DFT results

AM05 gives the (110) surface plane of TiTaSi₄ (space group F222) (6.2 Å film) a work function φ of 3.99 eV.
DFT (PBE) predicts that the (101) surface of LaMn2Si2 (space group I4/mmm) (11.3 Å film) has a work function φ of 4.55 eV.
DFT (PBEsol) gives the (110) surface plane of columbium (space group Im-3m) (7.0 Å film) a work function φ of 4.67 eV. In the lab, the (110) surface of Nb (Im-3m) shows a work function of 4.63 eV ((110) face).
DFT (PBEsol) predicts that the (11-20) surface plane of ZrTiN₂ (space group P-6m2) (9.1 Å film) has a work function φ of 3.64 eV.
DFT (PBEsol) predicts that the (11-20) surface of PdPtF6 (space group R-3) (5.3 Å film) has a work function φ of 7.79 eV.
DFT (r2SCAN) gives the (110) surface of beta-LiAl (space group Fd-3m) (6.7 Å film) a work function φ of 4.13 eV.
DFT (PBEsol) gives the (0001) surface plane of HfNi₃ (space group R-3m) (12.7 Å film) a work function φ of 4.65 eV.
DFT (PBEsol) predicts that a sheet of Fe₄S₂TeSe (remark: doubtful) has a work function φ of 4.86 eV.
DFT (r2SCAN) predicts that the (110) surface plane of B2 WMo (8.9 Å film) has a work function φ of 4.73 eV.
DFT (PBEsol) predicts that the (010) surface of CdCoF4 (space group Cmmm) (3.5 Å film) has a work function φ of 5.13 eV.
r²SCAN+SOC gives the (001) surface plane of C11b tungsten silicide (11.7 Å film) a work function φ of 4.59 eV. When WSi2 (I4/mmm) is measured, the work function is 4.62 eV.
DFT (PBE) predicts that a sheet of MoReS4 (space group Cm) (1 layer) has a work function φ of 4.52 eV.
DFT (PBE) predicts that the (110) surface of fluorite-type CoSi2 (space group Fm-3m) (3.8 Å film) has a work function φ of 4.57 eV. In experiments on CoSi2 (Fm-3m), the work function is 4.4 eV.
DFT (PBEsol) gives the (100) surface plane of HfTiN (space group Cmmm) (10.4 Å film) a work function φ of 3.63 eV.
DFT (PBE) predicts that a (110) film of HfRu (about 9 Å thick, with Zr for the outermost Hf) has a work function φ of 4.25 eV.
DFT (r2SCAN) gives the (010) surface plane of CaAg (space group Cmcm) (22.8 Å film) a work function φ of 2.73 eV.
DFT (LDA) gives the (100) surface plane of TiGeSb (space group P4/nmm) (3.7 Å film) a work function φ of 4.41 eV.
DFT (PBEsol) gives the (110) surface plane of Ru₂HgSi (space group P4/mmm) (8.3 Å film) a work function φ of 4.83 eV.
DFT (r2SCAN) gives the (110) surface plane of WFe₂Al (space group Fm-3m) (6.2 Å film) (remark: not the ground state; doubtful) a work function φ of 4.66 eV.
DFT (PBE) predicts that the (11-20) surface plane of tantalum monophosphide (space group P-6m2) (11.6 Å film) has a work function φ of 4.17 eV.
DFT (PBEsol) predicts that the (10-10) surface plane of PdNi (space group R-3m) (4.6 Å film) has a work function φ of 5.03 eV.
PBE+D3 predicts that the (100) surface plane of Cu₃Al₄ (space group C2/m) (13.1 Å film) has a work function φ of 4.23 eV.
DFT (PBEsol) predicts that the (001) surface plane of NiSeS (space group P2₁/c) (8.6 Å film) has a work function φ of 4.85 eV.
PBEsol+D3(BJ) gives a sheet of Sb2STe2 (space group R3m) (3 layers) (remark: doubtful) a work function φ of 3.75 eV. Experiment gives Sb2STe2 (R-3m) a work function of 5 eV (single crystal, (0001) face, two-photon photoemission).
DFT (PBE) gives the (001) surface plane of CeFeNiSi (space group Cmcm) (8.0 Å film) (remark: doubtful) a work function φ of 3.82 eV.
DFT (PBE) predicts that the (11-20) surface plane of PtAu (space group P-6m2) (12.5 Å film) has a work function φ of 5.17 eV.
PBE+D3(BJ) predicts that the (001) surface plane of monteponite (cadmium monoxide) (7.1 Å film) (remark: doubtful) has a work function φ of 4.90 eV.
DFT (r2SCAN) predicts that the (100) surface of tetragonal YC2 (space group I4/mmm) (9.1 Å film) has a work function φ of 3.06 eV.
PBE+D3(BJ) gives a sheet of YZrCl₂ (space group R3m) (2 layers) (remark: doubtful) a work function φ of 4.91 eV.
hybrid DFT (HSE06) predicts that a (100) film of IrPtSi2 (about 7 Å thick (on the ordered crystal's own axes)) (remark: doubtful: this k-mesh is coarse for a metal) has a work function φ of 5.04 eV.
DFT (PBE) gives the (001) surface plane of PdAg₂ (space group Immm) (17.3 Å film) a work function φ of 4.40 eV.
AM05 predicts that the (001) surface plane of cesium monosilicide (space group Cmcm) (9.7 Å film) has a work function φ of 1.77 eV.